Simulation summary

DFT (LDA) gives one-dimensional long-period superstructure PdCu₃ (space group #123) a theoretical E_gap of 0.00 eV. When PdCu3 (Fm-3m) is measured, the band gap is 0 eV (a metal, no gap).

DFT-r2SCAN gives tetragonal Rb₂Zr₂O₅ (space group #123) a theoretical E_gap of 2.23 eV.

DFT-r2SCAN gives orthorhombic MgCuSn₂H₆ (space group #38) a theoretical E_gap of 0.00 eV.

rev-vdW-DF2 gives orthorhombic silver aluminum telluride (AgAlTe₂) (space group #38) a theoretical E_gap of 0.00 eV. In the lab, AgAlTe2 (I-42d) shows a band gap of 2.35 eV.

DFT-PBEsol gives a 2D slab of WSSe (both in-plane lattice constants changed by +0.5%) a theoretical E_gap of 1.66 eV.

DFT (LDA) predicts that tetragonal Pb₂ZrSnO₆ (space group #123) (pressure: 8 GPa) has a theoretical E_gap of 2.41 eV.

DFT (LDA) predicts that hexagonal osmium (Os) (space group #194) ((11-20) biaxial strain, ε_∥ = +3%, ε_⊥ = 0) has a theoretical E_gap of 0.00 eV. Experiment gives unstrained Os (P63/mmc) a band gap of 0 eV (a metal, no gap).

DFT-PBEsol gives orthorhombic lanthanum tantalate (pressure: 6 GPa) a theoretical E_gap of 3.11 eV.

HSE06@PBE predicts that rhombohedral lithium bismuthate (LiBiO₃) (space group #167) has a theoretical E_gap of 1.49 eV. In experiments on LiBiO3 (Pccn), the optical gap is 1.63 eV (diffuse reflectance).

AM05 gives tetragonal Cd₂SSe (space group #115) a theoretical E_gap of 0.94 eV.

HSEsol predicts that orthorhombic YSc₂N₃ (space group #71) (under uniaxial strain of +0.5% in the [100] direction) has a theoretical E_gap of 0.83 eV.

DFT-PBE predicts that a 2D slab of Sb₄SSe₃Te₂ has a theoretical E_gap of 0.46 eV.